{"compound": "MgI2", "space_group": "R-3m", "method": "PBEsol+D3(BJ)", "mean atomic volume [Å³ per atom]": 31, "experiment": "MgI2 (P-3m1): volume 34.18 Å³/atom (150 K, diffraction)"}